DFT results

Formula	Symmetry	System	Method	Remark	Result	observed
Rb2GeClBr3	Immm, No. 71	-	WC	-	volume per atom 34.9 Å3/atom	-
Ni3PdRu4Bi8	P-3m1	-	r²SCAN	-	near-Fermi-level density of states (DOS, window half-width ≈ 0.4 eV) 0.649 states/eV per atom	-
zirconium trisulfide	P21/m, No. 11	+2.25% shear strain between [001] and [010]	HSE06+D3	-	computed smallest direct gap 2.035 eV; direction-averaged hole mass mh (harmonic mean) 0.714 m₀; strain-induced change in total energy 0.349 meV per atom; τ_shear 0.231 GPa	unstrained ZrS3 (P21/m): hole mass 0.87 m_e (along b, nano-ARPES); unstrained ZrS3 (ZrSe3 type, P21/m): smallest direct gap 2.57 eV (single crystal, E perpendicular to b, optical absorption)
LiTaRhTl	F-43m	-	r²SCAN	-	GH 57.45 GPa; Young's modulus E in the Hill approximation 153.4 GPa; stiffness matrix element C11 200.0 GPa; stiffness matrix element C12 132.4 GPa; stiffness matrix element C44 81.92 GPa	-
Cu2MnHfS4	I-42m, No. 121	+1% biaxial strain in the (010) plane	PBEsol	-	volume per atom 19.5 Å3/atom	-
PdRu8	I4/mmm, No. 139	-	MACE-MPA-0 (machine-learned potential)	-	stiffness matrix element C44 220.7 GPa; polycrystalline Poisson's ratio ν (Hill average) 0.240; longitudinal sound speed in the polycrystalline material 6.556 km s⁻¹; polycrystalline shear wave velocity 3.837 km s⁻¹; Debye temperature (elastic) 523.4 K	-
ordered Mg0.5Cd0.5Se	Amm2, No. 38	+1% biaxial strain in the (100) plane	PBEsol	-	volume per atom 28.5 Å3/atom	-
C18H10Cl2O2S2	P-1, No. 2	at 3 GPa	HSE06+D3	-	computed smallest direct gap 1.907 eV	C18H10Cl2O2S2 (P-1) at ambient pressure: optical gap 2.08 eV (295 K, optical spectroscopy)
Sr4CuAuAs2	I4mm	-	PBEsol	-	ΔE relative to the P4/mmm ordered structure (100% unlike pairs) 56.12 meV per atom	-
MoCo7	P-6m2, No. 187	-	PET-OMat-S (machine-learned potential)	-	formation energy 0.04 eV/atom	-
Hf2SnS5Se	P3m1	-1.5% biaxial strain in the (0001) plane	rev-vdW-DF2	doubtful: the gap is so narrow that the bands may be inverted	CBM effective mass 0.45 m₀	-
NbSi2O6	P-31m, No. 162	-	MACE-MPA-0 (machine-learned potential)	-	volume per atom 9.6 Å3/atom	-
IrCu2Te6	P-31m	-	PBEsol	-	formation energy -0.12 eV/atom	-
CoPt3Ni4	Imm2, No. 44	-	EAM (force field)	-	volume per atom 12.1 Å3/atom	-
CoCuAuNi2	P4mm	+1.6% biaxial strain in the (001) plane, other dimensions held	LDA	-	near-Fermi-level density of states (DOS, window half-width ≈ 0.2 eV) 1.052 states/eV per atom; spin polarisation in the vicinity of the Fermi level -57.56 %; largest local spin magnetic moment μ_spin 1.721 μ_B	-
Tl3AgH4	Imm2, No. 44	-	PBEsol	-	formation energy 0.28 eV/atom	-
In3Al2N4As	Imm2, No. 44	+1.6% biaxial strain in the (001) plane	PET-MAD-S 1.6 (machine-learned potential)	-	strain-induced change in total energy 3.525 meV per atom; avg. in-plane stress (+ = tension) 2.245 GPa	-
GaAlPAs	Cm	-	PBEsol	-	computed smallest direct gap 1.445 eV	-
CrBiTe2	R-3m, No. 166	-	PET-OMat-S (machine-learned potential)	-	volume per atom 30.3 Å3/atom	-
cadmium cyanamide	R-3m, No. 166	-0.8% biaxial strain in the (0001) plane	vdW-DF-cx	-	strain-induced change in total energy 0.699 meV per atom; avg. in-plane stress (+ = tension) -1.104 GPa	-
NbCu7	Fm-3m, No. 225	+0.8% biaxial strain in the (001) plane	r²SCAN	-	computed energy band gap 0.00 eV	-
MnPdGa2	P4/mmm, No. 123	-	MS-B86bl	not the ground state	total magnetic moment per atom 0.57 μ_B/atom	-
ZrIrSi	Pnma	-	TM	doubtful: it includes the strain energy of another functional's geometry	energy per atom referenced to the P-62m structure -35.49 meV per atom	-
Tl2Cu2TiSe4	C2/m, No. 12	-	r²SCAN	-	near-Fermi-level density of states (DOS, window half-width ≈ 0.2 eV) 0.146 states/eV per atom	-
BiPTe	Pnma, No. 62	-	PET-MAD-S 1.6 (machine-learned potential)	-	minimum optical phonon frequency ω_min at the Γ point (imaginary modes negative) 31.27 cm-1	-
Ti4MoRu3	P4/mmm, No. 123	-	r²SCAN	-	formation energy -0.65 eV/atom	-
Ru2B3	P63/mmc	+2% biaxial strain in the (11-20) plane	PBEsol+DMFT	-	maximum long-time d-shell magnetic moment in the paramagnetic phase 0.065 μ_B; largest instantaneous d-shell magnetic moment 1.520 μ_B; m*/m_band 1.124	-
B20 PtAl	P213, No. 198	-1.6% uniaxial strain along [001]	HSE06	-	volume per atom 14.4 Å3/atom	-
FePd3Pt5	Imm2, No. 44	spins alternating (110) planes	r²SCAN	-	crystallographic density Dx 16.78 g/cm³; average nearest-neighbour interatomic distance 2.714 Å	-
calcium tungsten oxide	I41/a, No. 88	+3% biaxial strain in the (100) plane	PET-OMat-S (machine-learned potential)	doubtful: this method may have relaxed the cell to another structure than the given one	volume per atom 13.5 Å3/atom	unstrained CaWO4 (I41/a): volume 13.04 Å³/atom (298 K, diffraction)
C6H12Se2	P-1, No. 2	-	M08-HX	-	computed energy band gap 5.12 eV	-
Cs2CuIrCl6	Fm-3m	-	r²SCAN	-	volume per atom 24.6 Å3/atom	-